- cerussite (PbCO3) (Pnma): r2SCAN meta-GGA calculated minimum direct energy gap 3.90 eV, bandgap calculated with spin–orbit coupling (SOC) 3.55 eV [measured: band gap 4.4 eV]
- Ca2Ge3O8 (C2/m): HSEsol calculated minimum direct energy gap 5.52 eV, volumetric mass density 4.79 g/cc
- Sr6Mn2TiGe3O18 (P-3m1): HSE06 hybrid DFT calculated minimum direct energy gap 2.84 eV
- CaMgNiH4 (P2_13): HSE06 hybrid DFT calculated minimum direct energy gap 2.98 eV
- CsSi9P3 (Pmmn): HSE06 hybrid DFT calculated minimum direct energy gap 0.91 eV
- ThHf2N4 (Pnma): HSE06 hybrid DFT calculated minimum direct energy gap 1.05 eV, bandgap calculated with spin–orbit coupling (SOC) 1.04 eV
- K3Zn2(OH)2F5 (C2): HSE06 hybrid DFT calculated minimum direct energy gap 5.98 eV
- BaLa2ZnTeSe4 (I4/mcm): HSE06 hybrid DFT calculated minimum direct energy gap 1.24 eV
- Ca4Ni3O10 (P2_1/c): HSE06 hybrid DFT calculated minimum direct energy gap 2.31 eV
- BaHfSe3 (Pnma): HSE06 hybrid DFT calculated minimum direct energy gap 1.12 eV, bandgap calculated with spin–orbit coupling (SOC) 1.03 eV
- Ba3PbBi4O12 (P1): HSE06 hybrid DFT calculated minimum direct energy gap 1.53 eV
- NaAgAl2F8 (Amm2): HSE06 hybrid DFT calculated minimum direct energy gap 4.90 eV, bandgap calculated with spin–orbit coupling (SOC) 4.85 eV, volumetric mass density 3.71 g/cc, signed distance to the hull of all other phases (positive above) 10 meV/atom
- Ba2RuH6 (Fm-3m): HSE06 hybrid DFT calculated minimum direct energy gap 3.46 eV
- delafossite AgScO2 (R-3m): HSE06 hybrid DFT calculated minimum direct energy gap 4.16 eV, bandgap calculated with spin–orbit coupling (SOC) 3.53 eV, volumetric mass density 5.54 g/cc, signed distance to the hull of all other phases (positive above) -28 meV/atom [measured: optical gap 3.8 eV (powder, diffuse reflectance)]
- RbBaCuSnSe4 (I-4): HSE06 hybrid DFT calculated minimum direct energy gap 1.63 eV, volumetric mass density 4.87 g/cc
- ordered Cs0.5K1.5Se0.5S0.5 (R-3m): HSE06 hybrid DFT calculated minimum direct energy gap 3.04 eV, bandgap calculated with spin–orbit coupling (SOC) 2.82 eV, volumetric mass density 2.56 g/cc, signed distance to the hull of all other phases (positive above) 21 meV/atom
- CuAlTe2 (P-42m): HSE06 hybrid DFT calculated minimum direct energy gap 0.96 eV [measured: CuAlTe2 (I-42d): band gap 2.06 eV]
- HfSnO3 (P2_1/c): HSE06 hybrid DFT calculated minimum direct energy gap 3.09 eV, bandgap calculated with spin–orbit coupling (SOC) 2.93 eV
- Sr3Cl2F4 (I4/mmm): r2SCAN meta-GGA calculated minimum direct energy gap 6.66 eV
- Na8Mg9Al6SiP16 (Cm): HSE06 hybrid DFT calculated minimum direct energy gap 2.67 eV
- HgCo3Si4O11Cl2 (Cm): r2SCAN+U+rVV10 calculated minimum direct energy gap 3.10 eV
- Sr2CaFeSi4O12 (C2): HSE06 hybrid DFT calculated minimum direct energy gap 4.11 eV
- LaBiAl2O6 (Pmc21): HSE06 hybrid DFT calculated minimum direct energy gap 5.12 eV, volumetric mass density 7.56 g/cc
- LaTaO4 (C2/c): HSE06 hybrid DFT calculated minimum direct energy gap 5.83 eV
- LiMgInTe3 (P1): HSEsol calculated minimum direct energy gap 2.39 eV, bandgap calculated with spin–orbit coupling (SOC) 2.05 eV, volumetric mass density 4.50 g/cc, signed distance to the hull of all other phases (positive above) 20 meV/atom
- ilmenite-type ZnSiO3 (R-3): HSE06 hybrid DFT calculated minimum direct energy gap 6.17 eV
- Sc2Hf3N6 (C2/m): HSE06 hybrid DFT calculated minimum direct energy gap 2.13 eV, bandgap calculated with spin–orbit coupling (SOC) 1.38 eV
- Li2Ba2Mg2Al2GeSiN8 (C2): r2SCAN meta-GGA calculated minimum direct energy gap 3.00 eV
- AgIn3P2Te2 (P-4m2): HSE06+D3 calculated minimum direct energy gap 0.88 eV, bandgap calculated with spin–orbit coupling (SOC) 0.72 eV, volumetric mass density 5.65 g/cc, signed distance to the hull of all other phases (positive above) 24 meV/atom
- ordered SrSn0.5Si0.5N2 (I-4): r2SCAN meta-GGA calculated minimum direct energy gap 3.03 eV
- LaAl3C3 (R3m): HSE06 hybrid DFT calculated minimum direct energy gap 1.41 eV, bandgap calculated with spin–orbit coupling (SOC) 1.03 eV
- Nb2SiS6 (P-3m1): r2SCAN+rVV10 calculated minimum direct energy gap 0.27 eV